Calculated properties

DFT (LDA) gives rhombohedral BiKS2 in R-3m a bulk elastic modulus of 49 GPa. DFT (LDA) gives orthorhombic Al2PAs in Pmn21 a lowest q = 0 optical phonon frequency ν_opt (minus sign if imaginary) of 90.41 cm-1. MACE-MPA-0 (machine-learned potential) gives tetragonal Fe3La4O10 in I4/mmm a lowest q = 0 optical phonon frequency ν_opt (minus sign if imaginary) of -87.44 cm-1. WC gives hexagonal CuAg2Co in P-6m2 (-0.5% biaxial strain parallel to (0001)) a near-Fermi-level density of states (DOS, window half-width ≈ 0.2 eV) of 0.779 states/eV per atom, a mean Fermi speed of 4.209 10⁵ m/s, a spin polarisation of the electronic states near the Fermi level of -59.87 % and a maximum site-projected spin moment of 1.892 μB. MACE-MPA-0 (machine-learned potential) gives orthorhombic Al4PAs3 in Amm2 (-0.8% biaxial strain parallel to (001)) an energy difference ΔE with respect to the unstrained lattice of 0.905 meV atom⁻¹ and a half-trace of the in-plane stress tensor (compression negative) of -0.807 GPa. DFT-PBE gives BiAgCs2Cl6 double perovskite in Fm-3m a volume per atom of 33 Å^3/atom. When BiAgCs2Cl6 (Fm-3m) is measured, the volume is 31.43 Å³/atom (293 K, diffraction). SevenNet-l3i5 (machine-learned potential) predicts that rhombohedral Ni2PtCo2 in R3m (+2.4% biaxial strain parallel to (11-20)) has an energy difference ΔE with respect to the unstrained lattice of 10.72 meV atom⁻¹ and a half-trace of the in-plane stress tensor (compression negative) of 5.913 GPa. B3LYP predicts that wurtzite CdO has a computed minimum direct energy gap of 1.443 eV. Experiment gives CdO (rock salt, Fm-3m) a smallest direct gap of 2.3 eV. HSE06@PBE predicts that trigonal ZrHf4Se10 in P-3m1 has a computed minimum direct energy gap of 2.153 eV. DFT (r2SCAN) predicts that rhombohedral NbVC2 in R-3m has a near-Fermi-level density of states (DOS, window half-width ≈ 0.4 eV) of 0.431 states/eV per atom. DFT-PBE predicts that cubic Al2Ni6Tm3 in Im-3m has a cell length a of 8.830 Å. When it is measured, a = 8.86 Å (Ce3Ni6Si2 type). DFT-PBEsol predicts that hexagonal SrFI in P63/mmc has a c13 of 19.67 GPa, a c33 of 58.55 GPa, a c44 of 20.99 GPa, a polycrystalline Poisson's ratio ν (Hill average) of 0.267, a longitudinal sound speed in the polycrystalline material of 3.756 km/s and a polycrystalline shear wave velocity of 2.119 km/s. PET-OMat-S (machine-learned potential) gives trigonal GaB2Al3N6 in P31m a c44 of 118.0 GPa, a polycrystalline Poisson's ratio ν (Hill average) of 0.247, a H_V (empirical estimate) of 20.70 GPa, a longitudinal sound speed in the polycrystalline material of 10.23 km/s, a polycrystalline shear wave velocity of 5.930 km/s and a θ_D^el of 938.5 K. MACE-MPA-0 (machine-learned potential) gives monoclinic Mn2CrSe3 in C2/m a volume per atom of 20 Å^3/atom. DFT (LDA) gives trigonal TaSnSeTe3 in P3m1 a near-Fermi-level density of states (DOS, window half-width ≈ 0.2 eV) of 0.824 states/eV per atom. DFT (r2SCAN) gives orthorhombic Na2O in Pnma (uniaxial strain ∥ [100]: +3%) an electron effective mass m* of 0.34 m_e. TPSS predicts that cubic Pb3Mg in Pm-3m has a volume per atom of 29 Å^3/atom. MACE-MPA-0 (machine-learned potential) gives CuPt-ordered In2AsSb in R3m a volume per atom of 33 Å^3/atom. DFT-PBE predicts that tetragonal FeO in P42/mmc (remark: not the ground state) has a density of 5.825 g/cm^3, an avg. NN distance r_NN of 1.915 Å, a cell length a of 2.797 Å, a lattice constant c of 5.234 Å and a ⟨d_NN⟩ (Fe site, 4-fold coordination) of 1.915 Å. As measured, FeO (wüstite, Fm-3m) has a density of 5.7 g/cm³. HSE06@PBE gives ZrRuN2 in R-3m a computed minimum direct energy gap of 1.918 eV. DFT-PBEsol predicts that tetragonal AgPtMg2 in P4/mmm has a computed bandgap energy of 0.0 eV. DFT-PBE predicts that monoclinic TaWTiC3 in C2 has a near-Fermi-level density of states (DOS, window half-width ≈ 0.4 eV) of 0.354 states/eV per atom. DFT-PBE gives orthorhombic NiCoFe in Imm2 (uniaxial strain ∥ [010]: +1.5%) a computed bandgap energy of 0.0 eV. DFT (LDA) predicts that orthorhombic NiNa2As2 in Cmcm has a volume per atom of 19 Å^3/atom.